With PBEsol, for the best-conducting or the mean polarisation, we obtain for NaHg (I4/mmm) (wavelength: 800, thickness: 10) a lowest plasmon energy for the most conductive or the average polarisation of 2.09 eV. With r2SCAN+rVV10, we obtain for InTeI (P3m1) an electron band mass of 0.18 m0. Calculations on K2NaCrF6 (Fm-3m) with r2SCAN+U yield a volume per atom of 14.0 A^3/atom. In the lab, it shows a volume of 14.17 Å³/atom (293 K, diffraction). With r2SCAN, we obtain for strontium diazenide (I4/mmm) a density of 4.23 g cm⁻³. With HSE06+D3, we obtain for YSeI (Pmmn) a calculated smallest valence-to-conduction band separation at the same k-point of 2.90 eV, a density of 4.96 g cm⁻³ and a decomposition energy ΔEd (compound minus competing phases) of 26 meV/atom. With PET-OMAD, we obtain for CuPt-ordered In2SbAs (R3m) a thermal pressure coefficient at room temperature from a machine-learning potential of 0.63 MPa/K. With r2SCAN, we obtain for Sr₂Ti₃O₈ (C2/m) a density of 4.29 g cm⁻³, a decomposition energy ΔEd (compound minus competing phases) of 46 meV/atom and an E_coh of 6.48 eV/atom. Calculations on Sc2CO (P4/mmm) with r2SCAN yield a ρ(300 K) of 19.3 micro-ohm cm. With HSE06, we obtain for Ca₁₃Mg₈Te₇O₄₂ (R3) a calculated band gap of 4.59 eV. Calculations on Li₂CaMgCl₆ (C2/m) with r2SCAN yield an enthalpy of formation of -2.29 eV/atom. With r2SCAN, we obtain for CaPaNi₂P₂ (P3̄m1) a volume per atom of 17.2 A^3/atom. With PBEsol, we obtain for Ti₃Te (Pm3̄n) a calculated band gap of 0.00 eV.